Simulation summary

According to r²SCAN, intermetallic Ni2AgCuIn2 (space group P3m1) (remark: doubtful: it includes the strain energy of another functional's geometry) has an E_f of 0.03 eV atom⁻¹.

At the PET-OMAD-S+D3(BJ) (machine-learned potential) level, the thallium tin selenide Tl4SnSe8 (space group R3m) (under uniaxial strain of -0.75% in the [0001] direction) shows a mean atomic volume of 27.0 Å3/atom.

At the TM level, TaTiPtSe6 (space group Cm) (at 1 GPa) shows a density of states N(E) averaged over approximately EF ± 0.2 eV of 0.522 states/eV per atom.

According to rev-vdW-DF2, the niobium vanadium oxide Nb3VO10 (space group Pm) (remark: doubtful) has an orientationally averaged effective hole mass (harmonic average) of 5.469 m0.

At the PET-OMAD-S (machine-learned potential) level, MnP-type WP (space group Pnma) (+0.75% uniaxial strain along [010]) shows a mean atomic volume of 14.4 Å3/atom. In the lab, unstrained WP (Pnma) shows a volume of 14.39 Å³/atom (diffraction).

According to SevenNet-l3i5 (machine-learned potential), intermetallic CrPd3 (space group I4/mmm) (-2.4% (001) biaxial strain) has a mean atomic volume of 14.7 Å3/atom.

According to optB88-vdW, AuAsTe (space group C2/c) has a calculated lowest direct band-gap energy E_dir of 0.700 eV.

At the PET-OMAD-S (machine-learned potential) level, intermetallic Ca3RhCu (space group P21/m) shows a G_VRH of 17.76 GPa, a Hill Young's modulus EH of 46.69 GPa, a Poisson's ratio from the Hill-averaged bulk and shear moduli of 0.314, a longitudinal wave speed cL in a polycrystal of 4.045 km/s, a transverse acoustic velocity vT in polycrystalline form of 2.106 km/s and a Debye temperature from elastic constants of 244.0 K.

At the MACE-MPA-0+D3(BJ) (machine-learned potential) level, SrRhO6Br (space group P312) shows an E_f of -1.04 eV atom⁻¹.

According to RPA@r²SCAN, CO (space group F-43m) (remark: doubtful: it includes the strain energy of another functional's geometry) has an E_f of 2.37 eV atom⁻¹.

At the PBEsol level, the lead cadmium selenide PbCdSe2 (space group I-42d) shows an orientationally averaged effective hole mass (harmonic average) of 0.813 m0.

At the HSEsol level, intermetallic Ba3La6CoCu2 (space group P-31c) shows a calculated VBM–CBM gap of 0.00 eV.